Simulation summary

Calculations on InSe (space group Pnnm) with r²SCAN50 yield a computed energy band gap of 4.15 eV. When InSe (γ) is measured, the band gap is 1.25 eV (direct, bulk).

Calculations on Cd2TiSe2S2 (space group Fmm2) (on the lattice of Cd2SnSe2S2) with HISS+SOC yield a computed energy band gap of 2.49 eV.

Calculations on Zr3Nb2MoN6 (space group P3m1) with MACE-MPA-0 (machine-learned potential) yield a bulk modulus B_0 of 271 GPa.

With vdW-DF, we obtain for tetragonal BaMoO4 (+1.5% biaxial strain in the (001) plane) a volume per atom of 18.3 A^3/atom. As measured, unstrained BaMoO4 (I41/a) has a volume of 16.67 Å³/atom (298 K, diffraction).